| Formula | Symmetry | System | measured | Method | Average volume per atom [Å3/atom] |
|---|---|---|---|---|---|
| AuAlTe2 | P-3m1 | - | - | LDA | 23.3 |
| cesium manganese iodide | P6₃/mmc | -1.2% biaxial strain parallel to (0001) | unstrained CsMnI3 (P63/mmc): volume = 40.42 Å³/atom (diffraction) | r2SCAN | 40.4 |
| B20 ruthenium monosilicide | - | +0.75% biaxial strain parallel to (001) | - | CHGNet 0.3.0 (machine-learned potential) | 13.1 |
| Al2PAs | P-4m2 | - | - | r2SCAN | 21.6 |
| Na3ScAs2 | Cmmm | at 8 GPa | - | PBE | 24.6 |
| Hf₅N₅O₂ | C2/m | - | - | PBE | 11.7 |
| MoNbS₂Se₂ | P6̄m2 | - | - | PBE+D3(BJ) | 19.1 |
| Co3Al2GeO8 | Imm2 | -2.25% uniaxial strain along [100] | - | PBEsol | 9.5 |
| aluminum hydride | Cmcm | - | AlH3 (Pnnm): volume = 9.52 Å³/atom (293 K, diffraction) | PBE | 10.0 |
| 39R-silicon carbide | R3m | - | SiC (P3m1): volume = 10.35 Å³/atom (diffraction) | GFN1-xTB (tight binding) | 11.3 |
| InGaTe2 | R-3m | - | - | PBEsol | 26.8 |
| alpha-cristobalite-type carbon dioxide | - | under an applied pressure of 9 GPa | CO2 (Pa-3) at ambient pressure: volume = 14.82 Å³/atom (150 K, diffraction) | r2SCAN | 7.1 |
| MnSbSe₂I | C2/m | NM calculation | MnSbSe2I (C2/m): volume = 27.15 Å³/atom (153 K, diffraction) | r2SCAN | 24.0 |
| Ge₃Si₃N₈ | P31c | +2% biaxial strain parallel to (0001) | - | MACE-MPA-0 (machine-learned potential) | 11.9 |
| TiZrBa₂O₆ | Amm2 | uniaxial [100] strain of -0.5% | - | PET-MAD-S 1.6 (machine-learned potential) | 14.0 |
| Ti₅C₂N₃ | I4/mmm | uniaxial [001] strain of +3% | - | PBE | 10.0 |